First-principles data

When chalcopyrite-type zinc germanium diphosphide is calculated with QSGW with the vertex, the band gap by QSGW with the vertex is 2.09 eV and the least direct gap by QSGW with the vertex is 2.18 eV. In experiments on it, the band gap is 2.2 eV and the smallest direct gap is 2.37 eV (chalcopyrite, 298 K). When Ag2BeSnTe4 [I-42m] is calculated with QSGW with the vertex, the band gap by QSGW with the vertex is 0.51 eV and the least direct gap by QSGW with the vertex is 0.51 eV. We ran QSGW with the vertex on orthorhombic barium zinc arsenide Ba<sub>2</sub>ZnAs<sub>2</sub> [No. 72] and found that its band gap by QSGW with the vertex is 1.55 eV and its least direct gap by QSGW with the vertex is 1.71 eV. When monoclinic barium bismuth oxide BaBi<sub>2</sub>O<sub>4</sub> [No. 12] is calculated with QSGW with the vertex, the band gap by QSGW with the vertex is 4.82 eV and the least direct gap by QSGW with the vertex is 4.84 eV. We ran QSGW with the vertex on orthorhombic barium scandium oxide Ba<sub>2</sub>Sc<sub>2</sub>O<sub>5</sub> [No. 55] and found that its band gap by QSGW with the vertex is 5.80 eV and its least direct gap by QSGW with the vertex is 5.93 eV. We ran QSGW with the vertex on trigonal lithium hafnium nitride Li<sub>2</sub>HfN<sub>2</sub> [No. 164] and found that its band gap by QSGW with the vertex is 3.50 eV and its least direct gap by QSGW with the vertex is 4.36 eV. We ran QSGW with the vertex on Hg2ZnTe3 [Cc] and found that its band gap by QSGW with the vertex is 0.80 eV and its least direct gap by QSGW with the vertex is 0.80 eV. When CaMg2N2 [P-3m1] is calculated with QSGW with the vertex, the band gap by QSGW with the vertex is 4.00 eV and the least direct gap by QSGW with the vertex is 4.00 eV. As measured, CaMg2N2 (P-3m1) has a band gap of 3.25 eV (powder, optical reflectance). When orthorhombic barium lanthanum oxide BaLa<sub>2</sub>O<sub>4</sub> [No. 62] is calculated with QSGW with the vertex, the band gap by QSGW with the vertex is 6.06 eV and the least direct gap by QSGW with the vertex is 6.09 eV. When tetragonal GeSiS<sub>4</sub> [No. 82] is calculated with QSGW with the vertex, the band gap by QSGW with the vertex is 4.37 eV and the least direct gap by QSGW with the vertex is 4.59 eV. We ran QSGW with the vertex on monoclinic SbB<sub>3</sub>O<sub>6</sub> [No. 5] and found that its band gap by QSGW with the vertex is 7.27 eV and its least direct gap by QSGW with the vertex is 7.84 eV. We ran QSGW with the vertex on rhombohedral bismuth trisulfide (Bi<sub>2</sub>S<sub>3</sub>) [No. 166] and found that its band gap by QSGW with the vertex is 1.21 eV and its least direct gap by QSGW with the vertex is 1.21 eV. In the lab, Bi2S3 (Pnma) shows a smallest direct gap of 1.7 eV (electrodeposited film). In the lab, Bi2S3 (phase not stated) shows a band gap of 1.3 eV (direct, approximate). We ran QSGW with the vertex on rhombohedral barium strontium oxide BaSrO<sub>2</sub> [No. 166] and found that its band gap by QSGW with the vertex is 5.55 eV and its least direct gap by QSGW with the vertex is 5.55 eV. When monoclinic magnesium mercury telluride Mg<sub>2</sub>HgTe<sub>3</sub> [No. 9] is calculated with QSGW with the vertex, the band gap by QSGW with the vertex is 2.59 eV and the least direct gap by QSGW with the vertex is 2.59 eV. We ran QSGW with the vertex on monoclinic lead zirconium oxide PbZrO<sub>4</sub> [No. 13] and found that its band gap by QSGW with the vertex is 4.23 eV and its least direct gap by QSGW with the vertex is 4.42 eV. When rhombohedral tantalum tungsten oxide Ta<sub>2</sub>W<sub>2</sub>O<sub>11</sub> [No. 166] is calculated with QSGW with the vertex, the band gap by QSGW with the vertex is 5.51 eV and the least direct gap by QSGW with the vertex is 5.53 eV.